Cu2Bi2SbNCl2 (space group R3m), at 1.5 GPa | DFT-r2SCAN | average DOS within approximately ±0.2 eV of the Fermi level 0.475 states/eV per atom
LaLuCO (space group R3m), +1.5% uniaxial strain along [0001] | DFT-PBEsol | average lateral strain -0.363 %
Mn2P2S3Se3 (space group R3), under biaxial strain of +2% in the (0001) plane | rev-vdW-DF2 | lattice constant a 6.299 angstrom | cell length c 19.19 angstrom | ρ 3.815 g/cc | avg. NN distance r_NN 2.237 angstrom | d_min(P–first shell) 2.066 angstrom | longest P bond length in the first coordination shell 2.227 angstrom
half-Heusler MgCuSb | PET-OMat-S (machine-learned potential) | Voigt–Reuss–Hill shear modulus 36.02 GPa | Young's modulus E in the Hill approximation 91.57 GPa | elastic stiffness constant C11 103.6 GPa | elastic stiffness constant C12 48.24 GPa | elastic stiffness constant C44 42.95 GPa | VRH Poisson's ratio 0.271
LuMn2Si2 (space group I4/mmm) | WC | computed E_g 0.0 eV
AuCuSnBi (space group P3m1), +2% biaxial strain in the (11-20) plane | DFT-r2SCAN | volume per atom 23 Å³ per atom
Cu3CoNi2P3 (space group Amm2), -1.5% biaxial strain in the (010) plane, other dimensions held | PBE+rVV10L (remark: doubtful: it includes the strain energy of another functional's geometry) | energy relative to the unstrained structure 3.145 meV/atom
Pt2CuAl (space group P4/mmm), +0.5% biaxial strain in the (100) plane | PET-MAD-S 1.6 (machine-learned potential) | volume per atom 14 Å³ per atom
SrN2 (space group I4/mmm), on the lattice of CaN2 | DFT-r2SCAN (remark: without LO-TO splitting) | highest optical phonon frequency at Γ 1686 1/cm
beta-GaN, (001) biaxial strain, ε_∥ = +2.4%, ε_⊥ = 0 | Stillinger-Weber (force field) | energy relative to the unstrained structure 18.77 meV/atom | average in-plane stress (tensile positive) 10.48 GPa
rocksalt CaS | DFT-PBE | conduction-band effective mass 0.43 m₀
Ba2TiSnO6 (space group P4/mmm) | DFT-PBEsol | computed smallest direct gap 2.064 eV
MoSi4C5 (space group P3m1), uniaxial strain ∥ [0001]: +3% | DFT-PBEsol | computed E_g 0.0 eV
Pb2HfTiO6 (space group R3m) | DFT-PBEsol | conduction-band effective mass 1.15 m₀
KNaF2 (space group R-3m), [11-20], [0001] shear strain component = +4.5% | DFT-PBEsol (remark: without LO-TO splitting) | highest optical phonon frequency at Γ 287 1/cm
CdSnO2, two-dimensional crystal | DFT-PBEsol | ionization potential (IP) 4.6 eV
ZrSiC2 (space group P3m1) | DFT-PBE | computed smallest direct gap 1.212 eV
ScN (space group Fm-3m), on the lattice of InN | DFT-HSE06 | computed smallest direct gap 2.189 eV; vs experiment: unstrained ScN (rock-salt, Fm-3m): smallest direct gap = 2.1 eV
ScBi2GaO6 (space group R3), uniaxial [0001] strain of -1.5%, laterally clamped | DFT-PBE | computed smallest direct gap 3.031 eV
Ir3Ni3Cd8 (space group C2/m) | SevenNet-0 (machine-learned potential) | lowest zone-center optical phonon frequency (negative if imaginary) 22.46 1/cm
In3AlSb2P2 (space group Amm2) | PET-OMat-S+D3(BJ) (machine-learned potential) | E_form -0.1 eV/atom
Ge2Si5C5 (space group P3m1) | rev-vdW-DF2 | average DOS within approximately ±0.4 eV of the Fermi level 0.193 states/eV per atom
LiAg3 (space group I4/mmm), +1.5% biaxial strain in the (001) plane | DFT-PBE | average DOS within approximately ±0.2 eV of the Fermi level 0.290 states/eV per atom | mean Fermi speed 10.83 10⁵ m/s | energy relative to the unstrained structure 0.340 meV/atom | average in-plane stress (tensile positive) 0.737 GPa
Rb2Mg8YLuSb8 (space group C2/m), under biaxial strain of +2% in the (001) plane | DFT-PBEsol | longest Mg bond length in the first coordination shell 3.349 angstrom | out-of-plane strain ε_⊥ for the (001) orientation -1.433 %
NaCl-type SnSe | DFT (LDA) | volume per atom 26 Å³ per atom; vs experiment: volume = 27.27 Å³/atom (diffraction)
Ru5Pt (space group P-6m2), under biaxial strain of -0.75% in the (0001) plane | DFT-PBE | lattice constant a 2.714 angstrom | cell length c 13.12 angstrom | ρ 13.89 g/cc | avg. NN distance r_NN 2.638 angstrom | d_min(Ru–first shell) 2.610 angstrom | longest Ru bond length in the first coordination shell 2.790 angstrom
TaRhCu2 (space group P4/mmm) | DFT-PBEsol | volume per atom 14 Å³ per atom
HfZrO4 (space group Pmn21) | MS2 | computed E_g 4.0 eV
LaYS3 (space group P3m1) | PET-OMAD-S (machine-learned potential) | bulk modulus K 64 GPa
VMoCSi (space group P3m1) | DFT-PBEsol | ρλ perpendicular to the c-axis 10.83 10⁻¹⁶ Ω m² | product of resistivity and electron mean free path along the c direction 13.33 10⁻¹⁶ Ω m²
GeSnSe4, sheet, +0.8% biaxial strain in its plane | DFT-HSE06 | CBM depth below vacuum 5.3 eV
LaNiGa2 (space group Cmmm), under 6 GPa pressure | DFT (LDA) | volume per atom 18 Å³ per atom